1. InSn2Sb3 [Cm, No. 8], lattice fixed to that of AuSn2Sb3: DFT-PBEsol ⟨d_NN⟩ 2.889 Å, average In-site bond length (4 nearest neighbors) 2.846 Å
2. BaSrSb2O6 [Cm, No. 8]: DFT-r2SCAN (remark: doubtful) orientationally averaged effective hole mass (harmonic average) 0.727 m0
3. CdI2-type palladium ditelluride: DFT-HSE06 V/N 24 Å3/atom [measured: volume = 23.90 Å³/atom (113 K, diffraction)]
4. Hf3FeNi2 [P4/mmm, No. 123]: MS0 D(E) averaged from about 0.2 eV below to about 0.2 eV above E_F 0.581 states/eV per atom
5. NbCu3 [Fm-3m, No. 225]: MACE-MPA-0 (machine-learned potential) incompressibility 175 GPa
6. Pb2CdSnS4 [P4mm]: DFT-r2SCAN lattice parameter a 4.139 Å, c-axis lattice parameter 11.59 Å, crystal density 6.469 g/cm3, ⟨d_NN⟩ 2.738 Å
7. CuAl [Pm-3m, No. 221]: DFT-PBEsol D(E) averaged from about 0.2 eV below to about 0.2 eV above E_F 0.322 states/eV per atom, mean carrier speed at the Fermi energy 8.490 10⁵ m/s, E − E(Cmcm) 30.71 meV per atom
8. Sr2Au6Pb [Fm-3m, No. 225]: DFT-PBEsol formation energy -0.4 eV atom⁻¹
9. C6H4F8N2O6 [P-1, No. 2], -1% [100] uniaxial strain: r²SCAN+rVV10 V/N 10 Å3/atom [measured: unstrained C6H4F8N2O6 (P-1): volume = 11.69 Å³/atom (293 K, diffraction)]
10. Cd2TaN3 [C2/m], +2.4% uniaxial strain along [100]: DFT-PBEsol V/N 13 Å3/atom
11. Pt5Ni7 [Pmmm, No. 47]: DFT-PBEsol formation energy 0.0 eV atom⁻¹
12. EuAu [Cmcm, No. 63], biaxially strained by +1.6% in the (001) plane: PET-OMat-S (machine-learned potential) strain energy per atom 2.201 meV per atom, mean in-plane stress σ_∥ (positive = tensile) 0.815 GPa
13. MnRhCoAl [F-43m, No. 216]: DFT-HSE06 formation energy -0.7 eV atom⁻¹
14. LiPtNiGa [F-43m, No. 216]: TM V/N 12 Å3/atom
15. Na3TaF8 [C2/c]: DFT-r2SCAN V/N 12 Å3/atom [measured: volume = 12.28 Å³/atom (153 K, diffraction)]
16. Zr3GaC [Pm-3m, No. 221]: DFT-HSE06 D(E) averaged from about 0.2 eV below to about 0.2 eV above E_F 0.358 states/eV per atom, G_Hill 86.35 GPa, isotropic Young's modulus in the Voigt–Reuss–Hill (VRH) scheme 216.8 GPa, C11 308.1 GPa, C12 67.79 GPa, C44 69.06 GPa